Calculated properties

| Crystal | Symmetry | Functional | Mean atomic volume [A^3/atom] | experiment |
|---|---|---|---|---|
| PbBiFeTiO6 | Imm2 | r2SCAN meta-GGA | 13 | - |
| B2 VMn | - | PET-OMAD-S (machine-learned potential) | 11 | volume = 12.19 Å³/atom (diffraction) |
| Li2AgF5 | Cmcm | PET-MAD-S 1.6 (machine-learned potential) | 13 | - |
| Pb2HfTiO6 | I4/m | DFT-LDA | 13 | - |
| Pb4SeS3 | Pm-3m | PET-MAD-S 1.6 (machine-learned potential) | 27 | - |
| HfZrPbSiO8 | I-4m2 | MACE-MPA-0+D3(BJ) (machine-learned potential) | 13 | - |
| MnCoSi | Pnma | PET-OMat-S (machine-learned potential) | 12 | volume = 12.34 Å³/atom (diffraction) |
| TiNbRu4Al2 | R-3m | DFT (PBEsol) | 14 | - |
| rock-salt TiC | Fm-3m | DFT (PBE) | 10 | volume = 10.13 Å³/atom (diffraction) |
| GeFe2O4 | Fd-3m | DFT (PBE) | 11 | volume = 10.63 Å³/atom (diffraction) |
| LiAlC | F-43m | PET-OMAD-S (machine-learned potential) | 10 | - |
| 1T-SnSe2 | P-3m1 | PET-MAD-S 1.6+D3(BJ) (machine-learned potential) | 26 | volume = 25.64 Å³/atom (diffraction) |